{"compound": "CsF₆InZn", "space_group": "P312", "method": "DFT (PBEsol)", "volume per atom [Å^3/atom]": 19}
{"compound": "C₇H₃ClN₂O₂", "space_group": "P1̄", "system": "under an applied pressure of 1.5 GPa", "measured": "C7H3ClN2O2 (P-1) at ambient pressure: volume 12.91 Å³/atom (294 K, diffraction)", "method": "r2SCAN+D3(BJ)-ATM", "volume per atom [Å^3/atom]": 11}
{"compound": "CaPbTl2Se2Cl2", "space_group": "R3m", "method": "r2SCAN+rVV10", "volume per atom [Å^3/atom]": 30}
{"compound": "Au₄Cd₃Sc₂", "space_group": "P3̄m1", "method": "SOGGA", "volume per atom [Å^3/atom]": 18}
{"compound": "TlNiAlF6", "space_group": "P312", "method": "CHGNet 0.3.0 (machine-learned potential)", "volume per atom [Å^3/atom]": 16}
{"compound": "AlIn₂N₃", "space_group": "Cm", "method": "DFT (PBEsol)", "volume per atom [Å^3/atom]": 14}
{"compound": "Cs3SO4Cl", "space_group": "P-43m", "method": "DFT (PBEsol)", "volume per atom [Å^3/atom]": 27}
{"compound": "Cu₃S₄Sb", "space_group": "P4̄3m", "system": "biaxial ε∥ = -2%, (110) plane", "measured": "unstrained Cu3S4Sb (I-42m): volume 19.49 Å³/atom (diffraction)", "method": "SevenNet-l3i5 (machine-learned potential)", "volume per atom [Å^3/atom]": 21}